Calculated properties

beta-GeTe by optB86b-vdW => mass density 6.25 g cm⁻³; vs experimental value: density 6.14 g/cm³ (halite)
graphitic ZnO by r2SCAN => mass density 5.95 g cm⁻³, energy relative to competing phases 59 meV/atom, cohesive energy (E_coh) 3.71 eV per atom; vs experimental value: ZnO (P63mc): cohesive energy 3.78 eV per atom (heats of formation); ZnO (hexagonal (6mm), P63mc): density 5.68 g/cm³ (single crystal)
Ca3AgSi3 [C2/m] by r2SCAN => mass density 3.29 g cm⁻³, energy relative to competing phases 13 meV/atom, cohesive energy (E_coh) 3.83 eV per atom, DOS at the Fermi level 0.27 per eV per atom
Pd4Pb [R-3m, rhombohedral], (0001) surface plane by the study of adsorption in HSE06+D4 (starting from r2SCAN's structures) (remark: on one of two sides that nearly tie) => adsorption energy ΔE_H calculated with HSE06+D4 -1.01 eV, HSE06+D4 adsorption energy difference (H minus S) 0.22 eV
Mg15CdO16 [Im-3m] by HSE06 => calculated VBM–CBM gap 5.68 eV
alpha-PdBi2 [C2/m, monoclinic] by r2SCAN => rigidity modulus 20 GPa, modulus of elasticity 54 GPa
YCuSi [P63/mmc, hexagonal] by r2SCAN => magnetization M 0.00 μB/atom
InTaS2 [P-6m2, hexagonal] by r2SCAN+rVV10 (remark: with most of the surface rearranged) => weighted surface energy γ̄ (Wulff shape) 0.82 J m-2, dominant facet family's share of the equilibrium crystal shape (ECS) area 32 %, degree of flatness of the equilibrium particle shape 2.14, elongation of the equilibrium crystal shape 1, degree of sphericity of the equilibrium crystal habit 0.88, formation energy of a 5 nm nanoparticle -0.881 eV per atom
Sr3P2 [Ia-3, cubic] by r2SCAN => rigidity modulus 15 GPa, modulus of elasticity 39 GPa
SiO2 [I4/mmm, tetragonal] by r2SCAN => calculated VBM–CBM gap 6.55 eV; vs experimental value: SiO2 (phase not stated): band gap 9.0 eV (300 K)
BaTaO3 [Pm-3m, cubic], (210) surface plane by r2SCAN => vacuum work function 2.13 eV
Tl13Sb5O2 [P-1, triclinic], (001) surface plane by RPBE (remark: relaxed again to a c axis 12% longer than its try's) => E_ads(H) from RPBE 0.63 eV, adsorption energy of OH calculated with the RPBE functional 0.48 eV, difference in adsorption energy (H minus OH) calculated with the RPBE functional 0.16 eV
Cu2HgSnSe3S [Cm, monoclinic] by r2SCAN => rigidity modulus 22 GPa, modulus of elasticity 60 GPa
Na2PdC2 [P-3m1] by r2SCAN+rVV10 => atomic volume 17.6 Å3/atom
Tb2TeS2 [Immm] by r2SCAN => rigidity modulus 24 GPa, modulus of elasticity 63 GPa
Sm2Pt2O7 [Fd-3m] by r2SCAN (remark: 4f moments left out) => magnetization M 0.00 μB/atom
infinite-layer BaCuO2, element: O, temperature: 1200, vacancies: 2 by PET-OMat corrected by r2SCAN+U, by classical dynamics => log₁₀ D*(O) (value or upper bound, 1200 K, 2% O vacancies, MD with a DFT-corrected MLIP) -5.57 cm²/s, log₁₀ σ_O (ionic, 1200 K, 2% of O sites vacant, value or upper limit) 0.06 log₁₀ of S/cm
MgTaF7 [Imma, orthorhombic] by r2SCAN+rVV10 => atomic volume 14.9 Å3/atom
Y2Pt5Ga4 [Pnnm, orthorhombic] by r2SCAN => magnetization M 0.00 μB/atom
Mg2SnO4 [P4122, tetragonal] by HSE06 => calculated smallest direct gap 4.90 eV
Lu15AgTi7WO40 [P1, triclinic] by r2SCANh => E_f -3.47 eV per atom
Lu2Si2O7 [P43212, tetragonal] by r2SCAN => calculated smallest direct gap 5.97 eV; vs experimental value: Lu2Si2O7 (C2/m): optical gap 7.15 eV (10 K, exciton peak in synchrotron VUV luminescence excitation)
AlSbO3 [R-3] by r2SCAN+rVV10 => rigidity modulus 35 GPa, modulus of elasticity 86 GPa
YTcSi2 [Cmcm, orthorhombic] by r2SCAN (remark: the magnetic order is undecided) => highest magnetic moment on any atom 0.30 μB, saturation magnetic polarisation Js 0.05 T, magnitude of the spin polarisation of the Fermi-level density of states 25 %, ferromagnetic stabilization energy relative to the lowest competing magnetic order 0.0 meV per magnetic atom